BiCsSe$_2$ [R$\bar{3}$m] by PET-OMat-S (machine-learned potential) → formation energy -0.8 eV per atom
CoPtAg2Al4 [P4mm] by r²SCAN → bulk modulus 134 GPa
MgHgZn2Te4 [Amm2], +2% biaxial strain in the (010) plane, other dimensions held by MN12-SX → calculated smallest direct gap 1.169 eV
C10H2I2O2S2 [P21/c], at 1.5 GPa by r²SCAN+D3(BJ) → volume 15 Å³ per atom [experiment: C10H2I2O2S2 (P21/c) at ambient pressure: volume 16.37 Å³/atom (93 K, diffraction)]
Fe$_3$Co$_2$Ni$_7$ [C2], (001)-plane biaxial strain: -1% by mBEEF → net magnetic moment 1.4 μB per atom
Pd8Te [I4/mmm], +0.75% uniaxial strain along [110] by r²SCAN → density of states within about 0.2 eV of the Fermi level 1.006 states/eV per atom, energy relative to the unstrained cell 0.056 meV/atom, uniaxial stress, positive in tension 0.161 GPa
Cs2Sr2AsSb [P4mm] by SevenNet-0 (machine-learned potential) (remark: doubtful: it relaxed to a cell whose proportions differ from the given one's by over 8%) → bulk modulus 16 GPa
ZrTl$_6$ [Fm$\bar{3}$m], cell parameters taken from ZrIn$_6$ by PET-MAD-S 1.6 (machine-learned potential) → longitudinal speed of sound in a polycrystal 2.902 km/s, transverse speed of sound in a polycrystal 1.458 km/s, elastic Debye temperature 166.1 K